compound, space group, expt., theory, volume [Å³ per atom]
SnGe3Pb5C, R3m, -, r2SCAN+rVV10, 27.2
GaCuSeTe, I2_12_12_1, -, r²SCAN, 24.5
Mo4W2Nb3, P-3m1, -, GGA-PBEsol, 16.0
ordered Mg0.5Cd0.5B2, Pmmm, -, OFR2, 10.3
InPt2SrSb, P2_1/m, -, r2SCAN+SOC, 23.1
TaCs3S2Se2, Fmm2, -, MACE-MPA-0 (machine-learned potential), 39.8
AlNi6Ti, P4/mmm, -, GGA-PBEsol, 11.1
Fe5AlV2, C222, -, MACE-MPA-0 (machine-learned potential), 11.8
Cd3Zr, Pm-3m, Cd3Zr (P4/mmm): volume = 20.99 Å³/atom (diffraction), GGA-PBEsol, 20.4
Ni3Pt3Co, Cm, -, EAM (force field), 12.6
CoFe2B2, P4/mbm, -, PET-OMat-S (machine-learned potential), 8.5
BaCuS2, P4/mmm, -, HSE12s, 24.2
BiInSe2, Cm, -, r²SCAN, 30.3
NaNiO2, Pmmn, NaNiO2 (C2/m): volume = 9.98 Å³/atom (diffraction), r2SCAN+rVV10, 9.6
FeB, Pnma, "volume = 8.23 Å³/atom (300 K, diffraction)", PET-OMat-S (machine-learned potential), 8.0
PdFe2B2, P4/mbm, -, r²SCAN, 9.7
CdCa2Si, Fm-3m, -, r²SCAN, 25.0
Hf3PbO7, P2_1/m, -, r²SCAN, 14.4
W3VC4, Fmm2, -, PET-OMat-S (machine-learned potential), 10.2
Ru3TaTi2, Cmmm, -, r²SCAN, 14.9
PdIr2Y4, C2/m, -, PET-OMat-S (machine-learned potential), 23.1
Al8AuPd7, Cm, -, GGA-PBEsol, 15.3
Rb2TeBr3ClI2, Cm, -, HSE, 40.1
V2Se3, C2/m, -, rVV10, 20.2